Computed values

r²SCAN run on Ni3TeO6 (space group Ia-3) finished: mean atomic volume = 10.7 Å³ per atom [measured: Ni3TeO6 (R3): volume = 10.34 Å³/atom (diffraction)]
r2SCANh run on Y5Al12GeN18 (space group Pm, No. 6), nonmagnetic calculation finished: theoretical E_gap = 2.39 eV
r2SCAN+rVV10 run on KV2Mo2O8(AsO4) (space group P212121), (010) surface finished: ionization potential (IP) = 5.43 eV
r2SCAN+U run on MnAs2O4 (space group C2, No. 5) finished: mean atomic volume = 15.6 Å³ per atom
r2SCAN+rVV10 run on Li4CdGe2Te2Se5 (space group Cc, No. 9) finished: volumetric mass density = 4.30 g cm⁻³, energy relative to the most stable decomposition products = 18 meV/atom, E_coh = 3.25 eV atom⁻¹
r2SCAN+rVV10 run on K3Ba2La3Pt4Zn4C12 (space group P3m1, No. 156) finished: elongation ratio of the Wulff shape = 1, flatness of the equilibrium crystal shape = 6.64, Wulff area ratio A_{hkl}/A_total for the dominant form = 77 %, surface energy weighted by Wulff facet area fractions = 0.45 J/m², formation energy of a 5-nanometer particle = -0.281 eV atom⁻¹, ECS sphericity = 0.54
r²SCAN run on HfMoC2 (space group R3m, No. 160) finished: volumetric mass density = 10.86 g cm⁻³, energy relative to the most stable decomposition products = 103 meV/atom, E_coh = 7.33 eV atom⁻¹, N(EF) = 0.02 per eV per atom
r2SCAN+rVV10 run on Cd2RuCl6 (space group R-3) finished: theoretical E_gap = 2.11 eV
r2SCAN+U+rVV10 run on CuCrO4 (space group P21/m), (120) surface finished: surface energy σ = 0.60 J/m²
r²SCAN run on BaLaPd2 (space group Pmmn, No. 59) finished: volumetric mass density = 7.16 g cm⁻³, energy relative to the most stable decomposition products = 9 meV/atom, E_coh = 4.25 eV atom⁻¹, N(EF) = 0.72 per eV per atom
r²SCAN run on SrCa2AlO4F (space group I4/mcm, No. 140) finished: elastic shear modulus = 76 GPa, modulus of elasticity = 187 GPa
r²SCAN run on Mn2InN (space group P4/nmm) finished: E_form = -0.32 eV atom⁻¹
r²SCAN run on Y2BiO2(101) surface (space group I4/mmm, No. 139) finished: work function φ = 3.94 eV
r²SCAN run on Heusler Pd2MnAl (space group Fm-3m) (remark: the magnetic order is undecided) finished: site magnetic moment (max.) = 4.08 μB, magnetization = 0.88 T, absolute spin polarisation at the Fermi level = 19 %, FM stabilisation energy against the most favourable competing order = 0.0 meV per magnetic atom [measured: Pd2MnAl (cubic, Pm-3m): ordered moment = 4.4 μB (for Mn, 4.2 K)]
HSE06 run on NaTl5Ag4S10 (space group I-4, No. 82) finished: theoretical E_gap = 0.65 eV
r2SCAN+rVV10 run on CsMg4Sb3 (space group P4/mmm) finished: volumetric mass density = 3.91 g cm⁻³, energy relative to the most stable decomposition products = -10 meV/atom, E_coh = 2.68 eV atom⁻¹
r²SCAN run on Ca5Sb3 (space group P63/mcm) finished: volumetric mass density = 3.79 g cm⁻³, energy relative to the most stable decomposition products = 12 meV/atom, E_coh = 3.44 eV atom⁻¹, N(EF) = 0.10 per eV per atom
r²SCAN run on CaYMgTaO6 (space group Pc, No. 7) finished: volumetric mass density = 6.07 g cm⁻³, energy relative to the most stable decomposition products = -11 meV/atom, E_coh = 6.71 eV atom⁻¹
r2SCAN+rVV10 run on Ba4Nd4Cd4HF (space group I-4) finished: energy relative to the most stable decomposition products = 49 meV/atom, N(EF) = 0.71 per eV per atom
PBEsol run on LaNi2Ir3 (space group P6/mmm) finished: magnetic moment = 0.00 μ_B/atom
r2SCAN+rVV10 run on SnGeF6 (space group P1) finished: E_form = -2.62 eV atom⁻¹
r2SCANh run on CdAl31As31Po (space group R3m) finished: E_form = -0.62 eV atom⁻¹
PBE0 run on TlCa16Si7O31F (space group Pm, No. 6) finished: E_form = -3.05 eV atom⁻¹
r2SCAN+rVV10 run on ScZr5ZnSb (space group Immm, No. 71) finished: E_form = -0.34 eV atom⁻¹
r²SCAN run on Fe2Rh3Pd (space group P4/mmm, No. 123) finished: bulk modulus K = 218 GPa
PBEsol run on NbMoAs2S4 (space group P2_1/c, No. 14) finished: elastic shear modulus = 30 GPa, modulus of elasticity = 74 GPa
r²SCAN run on Ta5C4 (space group I4/mmm, No. 139) finished: magnetic moment = 0.00 μ_B/atom
r2SCAN+U run on Mg3W2O10 (space group P4_2/mnm, No. 136) finished: site magnetic moment (max.) = 0.77 μB, magnetization = 0.00 T, FM stabilisation energy against the most favourable competing order = -2 meV per magnetic atom
r²SCAN run on ScHfSi2 (space group Amm2) finished: mean atomic volume = 17.4 Å³ per atom
r2SCAN+rVV10 run on MgRhSb (space group F-43m, No. 216) finished: magnetic moment = 0.00 μ_B/atom
HSE06 run on La7BiTi8Sb8O48 (space group P312, No. 149) finished: magnetic moment = 0.00 μ_B/atom
r²SCAN run on SiAs2O5 (space group Cmc2_1, No. 36) finished: E_form = -1.88 eV atom⁻¹